DFT (PBEsol) run on cubic Cu7Pb [Fm-3m] finished: electronic density of states near the Fermi level (within about 0.2 eV) = 0.301 states/eV per atom
DFT (r2SCAN) run on hexagonal MnCo3 [P63/mmc], using the WCo3 cell parameters finished: electronic density of states near the Fermi level (within about 0.2 eV) = 1.012 states/eV per atom, spin polarization around the Fermi energy = -70.83 %, largest on-site spin moment = 3.449 μ_B [experiment: unstrained Co0.75Mn0.25 (alloy, Fm-3m): ordered moment = 0.6 μB (for Co, average moment)]
MS-PBEl run on cubic Ni3Si [Pm-3m], (110) biaxial strain, ε_∥ = +2%, ε_⊥ = 0 finished: electronic density of states near the Fermi level (within about 0.2 eV) = 0.584 states/eV per atom, average band velocity magnitude at E_F = 1.573 10⁵ m/s, E(ε) − E(0) = 14.21 meV/atom, mean in-plane stress (negative in compression) = 10.29 GPa
MS2 run on trigonal Al4N2AsP [P3m1], under an applied pressure of 10 GPa finished: electronic density of states near the Fermi level (within about 0.2 eV) = 0.177 states/eV per atom
r2SCAN+SOC run on orthorhombic ordered In2Se0.5S0.5 [Amm2], under biaxial strain of +1.5% in the (001) plane finished: electronic density of states near the Fermi level (within about 0.2 eV) = 0.208 states/eV per atom
DFT (PBEsol) run on cubic WCo4Al [F-43m] finished: electronic density of states near the Fermi level (within about 0.2 eV) = 1.315 states/eV per atom, spin polarization around the Fermi energy = -12.98 %, G_H = 109.9 GPa, polycrystalline Young's modulus (Hill) = 288.8 GPa, elastic tensor component C11 = 376.1 GPa, elastic tensor component C12 = 198.8 GPa
AM05 run on monoclinic Zr2V2B3 [C2/m], (010) biaxial strain, ε_∥ = +2%, ε_⊥ = 0 finished: electronic density of states near the Fermi level (within about 0.2 eV) = 0.721 states/eV per atom
BEEF-vdW run on monoclinic Ca2Au2Cu3 [C2/m] finished: electronic density of states near the Fermi level (within about 0.2 eV) = 0.304 states/eV per atom